Computed values

Q: What does PET-OMAD-S (machine-learned potential) give for SnCdPAs (R3m)?
A: The lowest optical phonon frequency at Γ (imaginary shown as negative) is 37.07 cm⁻¹.

Q: What does DFT (PBEsol) give for a (101)-oriented slab of TlNi2S2 (~7 Å thick, outermost S replaced by O)?
A: The WF is 4.67 eV.

Task: estimate the DFT (PBEsol) result for Ti2ZrSrBa2O9 (P-3m1).
Answer: average electron effective mass 0.59 mₑ

Task: estimate the WC result for the (001) surface of rock-salt PbTe (Fm-3m) (19.3 Å film).
Answer: electron affinity 3.76 eV
When PbTe (Fm-3m) is measured, the electron affinity is 4.6 eV.

Q: What does DFT (PBE) give for Al5PtNi2CoRu (Amm2)?
A: The density of states N(E) averaged over approximately EF ± 0.4 eV is 0.407 states/eV per atom, the spin polarisation near the Fermi level is -3.58 %, the largest single-site spin moment (m_max) is 0.750 μB and the formation energy referenced to the Amm2 phases of RuCoNi3Al5 and RuCoPt3Al5 is -0.865 meV/atom.

Task: estimate the DFT (PBE) result for the wurtzite AlP (10-10) surface (film 13.5 angstroms in thickness).
Answer: valence band maximum below the vacuum level 5.69 eV

Q: What does r2SCAN meta-GGA give for the (11-20) surface of MoN (P63/mmc) (5.7 Å film)?
A: The surface energy γ is 2.46 J/m^2.

Task: estimate the PBE+D3(BJ) result for AlBNAs (P-6m2).
Answer: a-axis lattice constant 3.256 Å, c-axis lattice parameter 6.527 Å, theoretical density 3.510 g/cm³, nearest-neighbor distance averaged over all atoms 1.880 Å and average bond length from As to its 3 closest atoms 1.880 Å

Q: What does DFT (PBEsol) give for Au3Rb3Sb2 (R-3m) (remark: doubtful)?
A: The ε∞ (isotropic average) is 9.312 and the orientationally averaged refractive index in the long-wavelength limit is 3.051.

Task: estimate the DFT-LDA result for ordered Mo0.5W0.5S2 (Cm) (remark: doubtful).
Answer: average electron effective mass 0.67 mₑ

Task: estimate the DFT (PBEsol) result for the B2 AlCo (110) surface (Pm-3m) (film 4.0 angstroms in thickness).
Answer: density of states N(E) averaged over approximately EF ± 0.2 eV 1.480 states/eV per atom

Task: estimate the DFT-LDA result for a 2D sheet of NbSe2 (P63/mmc) (number of layers: 4).
Answer: WF 5.83 eV
Experimentally, NbSe2 (P63/mmc) has a work function of 5.9 eV.

Q: What does SCAN give for PbGe5 (P21)?
A: The E_form is 0.21 eV per atom.

Task: estimate the vdW-DF-cx result for ordered Ga0.5Al0.5 (R-3m).
Answer: density of states N(E) averaged over approximately EF ± 0.4 eV 0.405 states/eV per atom

Task: estimate the r2SCAN meta-GGA result for a neutral vacancy on the cesium sublattice in KCsHCl (P4mm) (pure-element reservoirs, 32-atom supercell).
Answer: formation enthalpy 3.24 eV

Task: estimate the DFT (PBEsol) result for the TiHfSi (001) surface (Cmcm) (film 6.4 angstroms in thickness).
Answer: WF 3.94 eV

Q: What does DFT (PBE) give for niobium substituting for tungsten in 2H-WSe2 (1 out of 8) (remark: doubtful: it includes the strain energy of another functional's geometry)?
A: The energy of substitution is -0.78 eV.

Task: estimate the MACE-MPA-0+D3(BJ) (machine-learned potential) result for Al3In3SbP3As2 (Cm).
Answer: cell volume per atom 25.1 Å^3/atom

Q: What does DFT-LDA give for the bct C (101) surface (I4/mmm) (H-capped slab of thickness 4.3 Å)?
A: The electron affinity is 1.15 eV.

Q: What does HSE06@PBE give for the (010) surface of GaAlNP (Cm) (3.5 Å film)?
A: The computed minimum direct energy gap is 3.725 eV.

Task: estimate the DFT-LDA result for epsilon-InSe (P-6m2).
Answer: cell volume per atom 28.2 Å^3/atom

Task: estimate the DFT (PBEsol) result for oxygen substituting for sulfur in InTaS2 (P3m1) (1 out of 18).
Answer: energy of substitution -1.57 eV

Task: estimate the DFT (PBEsol) result for Se substituting for Sb (site 5 of 6) in InAlSb2 (P3m1) (1 in 18).
Answer: a-axis lattice constant 4.480 Å, c-axis lattice parameter 21.97 Å, mean dopant-site bond length (CN = 4) 2.691 Å and atomic volume change ΔΩ/Ω0 -0.192 %

Q: What does rSCAN give for the (0001) surface of dhcp Al (P63/mmc) (16.2 Å film)?
A: The density of states N(E) averaged over approximately EF ± 0.2 eV is 0.445 states/eV per atom.